Computed values

With DFT-r2SCAN, we obtain for Zr₃W₃C₅ in Cm, #8 (+2% biaxial strain in the (001) plane) a lattice parameter a of 5.636 angstrom, a lattice constant b of 9.745 angstrom, a c of 5.506 angstrom, a crystallographic density D_x of 10.36 g/cm^3, a mean nearest-neighbour distance of 2.126 angstrom and a minimum first-shell distance around C of 2.042 angstrom. With r²SCAN+D3(BJ), we obtain for A7 phosphorus in R3̄m, #166 (+1% uniaxial strain along [1-100]) a lattice parameter a of 3.462 angstrom, a c of 9.032 angstrom, a crystallographic density D_x of 3.316 g/cm^3, a mean nearest-neighbour distance of 2.281 angstrom, a minimum first-shell distance around P of 2.281 angstrom and a maximum distance from P to its first-shell neighbors of 2.309 angstrom. In the lab, unstrained P (molecular P4) shows a density of 1.82 g/cm³. With DFT-r2SCAN, we obtain for Mg₅Zn in Amm2, #38 a lattice parameter a of 4.960 angstrom, a lattice constant b of 3.169 angstrom, a c of 15.86 angstrom, a crystallographic density D_x of 2.489 g/cm^3, a mean nearest-neighbour distance of 3.002 angstrom and a minimum first-shell distance around Mg of 2.962 angstrom. With r²SCAN+rVV10, we obtain for MoSn₃Se₈ in P3m1, #156 a lattice parameter a of 3.730 angstrom, a c of 24.93 angstrom, a crystallographic density D_x of 5.989 g/cm^3 and a mean nearest-neighbour distance of 2.670 angstrom. With DFT-PBEsol, we obtain for HfCo₂Sn in P4₂/mmc, #131 (spins alternating (100) planes) a lattice parameter a of 6.208 angstrom, a c of 6.121 angstrom, a crystallographic density D_x of 11.69 g/cm^3 and a mean nearest-neighbour distance of 2.659 angstrom. When HfCo2Sn (AlCu2Mn type, Fm-3m) is measured, the density is 11.56 g/cm³ (X-ray density). With DFT-r2SCAN, we obtain for PdCoNi₂Si₈ in R3̄m, #166 (at 6 GPa) a lattice parameter a of 3.791 angstrom, a c of 37.81 angstrom, a crystallographic density D_x of 5.373 g/cm^3 and a mean nearest-neighbour distance of 2.280 angstrom. Calculations on UAu₂ in Cmmm, #65 with DFT-PBEsol yield a lattice parameter a of 4.807 angstrom, a lattice constant b of 8.309 angstrom, a c of 2.926 angstrom, a crystallographic density D_x of 17.96 g/cm^3, a mean nearest-neighbour distance of 2.822 angstrom and a minimum first-shell distance around Au of 2.770 angstrom. Calculations on LiCoC₄O₄ in P4̄3m, #215 (at 8 GPa) with DFT-HSE06 yield a lattice parameter a of 5.296 angstrom, a crystallographic density D_x of 1.989 g/cm^3, a mean nearest-neighbour distance of 1.267 angstrom, a minimum first-shell distance around Co of 1.687 angstrom, a maximum distance from Co to its first-shell neighbors of 1.687 angstrom and a dilatation ΔV/V of -14.33 %. Experiment gives LiCoC4O4 (P-43m) at ambient pressure a = 5.542 Å (crystal structure determination). With r²SCAN+rVV10, we obtain for SnGeSTe in Pm a lattice parameter a of 4.694 angstrom, a lattice constant b of 4.024 angstrom, a c of 11.24 angstrom, a crystallographic density D_x of 5.492 g/cm^3, a mean nearest-neighbour distance of 2.632 angstrom and an angle between the a and c axes of the conventional cell of 90.87 °. With DFT-PBEsol, we obtain for Zr₆CuP₂ in P6̄2m, #189 a lattice parameter a of 7.239 angstrom, a c of 3.629 angstrom, a crystallographic density D_x of 6.785 g/cm^3 and a mean nearest-neighbour distance of 2.706 angstrom. Calculations on ScInCS in P2/m, #10 with DFT-r2SCAN yield a lattice parameter a of 6.075 angstrom, a lattice constant b of 3.514 angstrom, a c of 6.397 angstrom, a crystallographic density D_x of 5.253 g/cm^3, a mean nearest-neighbour distance of 2.416 angstrom and an angle between the a and c axes of the conventional cell of 109.3 °. With DFT-r2SCAN, we obtain for KC2N2I in C2/m (+1% uniaxial strain along [010]) a lattice parameter a of 7.350 angstrom, a lattice constant b of 4.574 angstrom, a c of 8.984 angstrom, a crystallographic density D_x of 2.402 g/cm^3, a mean nearest-neighbour distance of 1.632 angstrom and a minimum first-shell distance around K of 2.844 angstrom. Calculations on ordered BeGeP₁.₅As₀.₅ in C2, #5 with DFT-r2SCAN yield a lattice parameter a of 11.74 angstrom, a lattice constant b of 5.235 angstrom, a c of 5.241 angstrom, a crystallographic density D_x of 3.814 g/cm^3, a mean nearest-neighbour distance of 2.221 angstrom and an angle between the a and c axes of the conventional cell of 116.5 °. With DFT-PBEsol, we obtain for SrAg₆Sn₂ in P4/mmm, #123 a lattice parameter a of 4.595 angstrom, a c of 9.068 angstrom, a crystallographic density D_x of 8.433 g/cm^3 and a mean nearest-neighbour distance of 2.847 angstrom. With DFT-r2SCAN, we obtain for ordered Hg₀.₈Zn₀.₂Se₀.₄Te₀.₆ in R3m, #160 a lattice parameter a of 4.470 angstrom, a c of 55.03 angstrom, a crystallographic density D_x of 7.369 g/cm^3 and a mean nearest-neighbour distance of 2.717 angstrom. With DFT-r2SCAN, we obtain for FeRu₃Al₁₂ in Amm2, #38 (-2.25% biaxial strain in the (001) plane) a lattice parameter a of 6.324 angstrom, a lattice constant b of 8.892 angstrom, a c of 9.217 angstrom, a crystallographic density D_x of 4.375 g/cm^3, a mean nearest-neighbour distance of 2.387 angstrom and a minimum first-shell distance around Al of 2.341 angstrom. With DFT-r2SCAN, we obtain for InBiSe₂ in C2/c, #15 a lattice parameter a of 17.89 angstrom, a lattice constant b of 3.817 angstrom, a c of 6.917 angstrom, a crystallographic density D_x of 7.001 g/cm^3, a mean nearest-neighbour distance of 2.737 angstrom and an angle between the a and c axes of the conventional cell of 104.6 °. Calculations on ordered Sc₂Te₀.₇₅Se₂.₂₅ in C2, #5 with DFT-HSE06 yield a lattice parameter a of 11.11 angstrom, a lattice constant b of 7.867 angstrom, a c of 12.94 angstrom, a crystallographic density D_x of 4.705 g/cm^3, a mean nearest-neighbour distance of 2.709 angstrom and an angle between the a and c axes of the conventional cell of 114.9 °. With DFT-r2SCAN, we obtain for Hg3WN4 in I-42m (-2% uniaxial strain along [001]) a lattice parameter a of 5.135 angstrom, a c of 9.782 angstrom, a crystallographic density D_x of 10.84 g/cm^3, a mean nearest-neighbour distance of 2.042 angstrom, a minimum first-shell distance around N of 1.881 angstrom and an average strain perpendicular to the loading direction of 0.816 %. Calculations on Ba₂TaO₄ in I4/mmm, #139 (-1.6% uniaxial strain along [001]) with DFT-r2SCAN yield a lattice parameter a of 4.111 angstrom, a c of 13.16 angstrom, a crystallographic density D_x of 7.756 g/cm^3, a mean nearest-neighbour distance of 2.198 angstrom, a minimum first-shell distance around Ta of 2.008 angstrom and a maximum distance from Ta to its first-shell neighbors of 2.055 angstrom. With DFT-PBEsol, we obtain for In₂GaAs₃ in C2/m, #12 (at 1 GPa) a lattice parameter a of 5.644 angstrom, a lattice constant b of 5.518 angstrom, a c of 16.52 angstrom, a crystallographic density D_x of 6.769 g/cm^3, a mean nearest-neighbour distance of 2.650 angstrom and a minimum first-shell distance around In of 2.748 angstrom. Calculations on Zr₄V₅ in I4/mmm, #139 (spins ferromagnetic) with DFT-PBEsol yield a lattice parameter a of 9.866 angstrom, a c of 3.121 angstrom, a crystallographic density D_x of 6.773 g/cm^3 and a mean nearest-neighbour distance of 2.647 angstrom. Calculations on ScInSi₂O₇ in Imma, #74 (-2% biaxial strain in the (001) plane) with DFT-r2SCAN yield a lattice parameter a of 6.453 angstrom, a lattice constant b of 6.556 angstrom, a c of 9.474 angstrom, a crystallographic density D_x of 5.435 g/cm^3, a mean nearest-neighbour distance of 1.834 angstrom and a minimum first-shell distance around Si of 1.748 angstrom. With r²SCAN+rVV10, we obtain for ordered SnW₀.₅Mo₀.₅S₄ in P3m1, #156 a lattice parameter a of 3.375 angstrom, a c of 24.62 angstrom, a crystallographic density D_x of 5.290 g/cm^3 and a mean nearest-neighbour distance of 2.499 angstrom.